{"compound": "trigonal YTi₂N₃", "space_group": "P-3m1", "method": "HISS", "bulk modulus K [GPa]": 265}
{"compound": "monoclinic AlSn₃C₃N", "space_group": "Pm", "method": "GGA-PBEsol", "bulk modulus K [GPa]": 145}
{"compound": "tetragonal Mo₃GeSi₂", "space_group": "P4/mmm", "method": "GGA-PBEsol", "bulk modulus K [GPa]": 218}
{"compound": "orthorhombic V₅Au", "space_group": "Cmmm", "method": "SevenNet-l3i5 (machine-learned potential)", "bulk modulus K [GPa]": 174}
{"compound": "CaMg2AsBi", "space_group": "P3m1", "method": "GGA-PBEsol", "bulk modulus K [GPa]": 45}
{"compound": "CuNiGe3O8", "space_group": "Cm", "method": "GGA-PBEsol", "bulk modulus K [GPa]": 156}
{"compound": "CsKRb2Te2", "space_group": "P-3m1", "method": "r²SCAN", "bulk modulus K [GPa]": 14}
{"compound": "cubic MgYScAl", "space_group": "F-43m", "method": "HISS", "bulk modulus K [GPa]": 64}
{"compound": "orthorhombic Al₄PAsSb₂", "space_group": "Amm2", "method": "SevenNet-0 (machine-learned potential)", "bulk modulus K [GPa]": 61}
{"compound": "tetragonal Si₂GeSn", "space_group": "P-4m2", "method": "PET-OMAD-S (machine-learned potential)", "bulk modulus K [GPa]": 66}
{"compound": "Ca2CdP2", "space_group": "P3m1", "method": "GGA-PBEsol", "bulk modulus K [GPa]": 53}
{"compound": "PtNi2Pb", "space_group": "I-4m2", "method": "GGA-PBEsol", "bulk modulus K [GPa]": 181}
{"compound": "orthorhombic Sc₃Zr₃Ru₃CuPt₂", "space_group": "Imm2", "method": "r²SCAN", "bulk modulus K [GPa]": 161}
{"compound": "tetragonal SrLi₂Te₂", "space_group": "I4/mmm", "method": "PET-OMAD-S (machine-learned potential)", "bulk modulus K [GPa]": 33}
{"compound": "cubic LuNbAl₄", "space_group": "F-43m", "method": "HSE", "bulk modulus K [GPa]": 116}
{"compound": "Zr2ZnC", "space_group": "R-3m", "method": "GGA-PBEsol", "bulk modulus K [GPa]": 120}
{"compound": "tetragonal InSb", "space_group": "P4₂/mnm", "method": "GGA-PBEsol", "bulk modulus K [GPa]": 39, "experimental value": "InSb (zincblende, F-43m): bulk modulus = 46 GPa"}
{"compound": "cubic NbRuCu₄", "space_group": "F-43m", "method": "MACE-MPA-0 (machine-learned potential)", "bulk modulus K [GPa]": 193}
{"compound": "monoclinic Ga₃AlPBiAs₂", "space_group": "Pm", "method": "PET-MAD-S 1.6 (machine-learned potential)", "bulk modulus K [GPa]": 62}
{"compound": "AcLaTl2Se4", "space_group": "P2/m", "method": "MACE-MPA-0 (machine-learned potential)", "bulk modulus K [GPa]": 34}
{"compound": "Pt", "method": "GGA-PBEsol", "bulk modulus K [GPa]": 290, "experimental value": "bulk modulus = 278 GPa"}
{"compound": "MoWO6", "space_group": "P-1", "method": "GGA-PBEsol", "bulk modulus K [GPa]": 40}
{"compound": "trigonal Pb₂Si", "space_group": "P3m1", "method": "GGA-PBEsol", "bulk modulus K [GPa]": 40}
{"compound": "trigonal Zn₂LaAs₂", "space_group": "P-3m1", "method": "HSE", "bulk modulus K [GPa]": 72}
{"compound": "Pd6Cu2AgZn3", "space_group": "P-1", "method": "PET-MAD-S 1.6 (machine-learned potential)", "bulk modulus K [GPa]": 137}
{"compound": "BaPtSn2Si", "space_group": "I4mm", "method": "HSE12s", "bulk modulus K [GPa]": 77}
{"compound": "tetragonal Zr₄V₄SiGe₃", "space_group": "I4mm", "method": "GGA-PBEsol", "bulk modulus K [GPa]": 163}
{"compound": "Ga3Al2P4Bi", "space_group": "R3m", "method": "MACE-MPA-0 (machine-learned potential)", "bulk modulus K [GPa]": 69}
{"compound": "tetragonal GeO₂", "space_group": "I4₁/amd", "method": "PET-OMAD-S (machine-learned potential)", "bulk modulus K [GPa]": 176, "experimental value": "GeO2 (P42/mnm): bulk modulus = 259 GPa (single crystal, ultrasonics)"}
{"compound": "Hg3ZnS2Te2", "space_group": "Amm2", "method": "Stillinger-Weber (force field)", "bulk modulus K [GPa]": 60}
{"compound": "monoclinic MgBeZn₄Se₂Te₄", "space_group": "Cm", "method": "GGA-PBEsol", "bulk modulus K [GPa]": 52}
{"compound": "tetragonal BaMgGa₃", "space_group": "I-4m2", "method": "HSE", "bulk modulus K [GPa]": 45}